Task: estimate the GGA-PBEsol result for a (001)-oriented slab of Ti$_3$Zn$_2$O (about 8 Å thick (on the ordered crystal's own axes)).
Answer: length of lattice vector a 9.544 Å, length of lattice vector b 9.544 Å, average nearest-neighbor distance 2.163 Å and z$_{max}$ − z$_{min}$ of the atomic positions 7.601 Å

Task: estimate the r²SCAN result for orthorhombic Ru$_3$CuAl$_6$ (space group Amm2, orthorhombic).
Answer: length of lattice vector a 4.341 Å, length of lattice vector b 4.342 Å, length of lattice vector c 14.38 Å, density ρ 6.478 g/cm^3, average nearest-neighbor distance 2.536 Å and smallest interatomic separation 2.498 Å

Task: estimate the r²SCAN result for tetragonal YOs$_2$Si$_2$ (space group I4/mmm, tetragonal).
Answer: length of lattice vector a 4.168 Å and length of lattice vector c 9.606 Å
Measurements on YOs2Si2 (I4/mmm) find a = 4.135 Å (diffraction).

Q: What does r²SCAN give for tetragonal Ag$_2$AlBO$_4$ (space group I$\bar{4}$, tetragonal)?
A: The length of lattice vector a is 4.837 Å and the length of lattice vector c is 7.428 Å.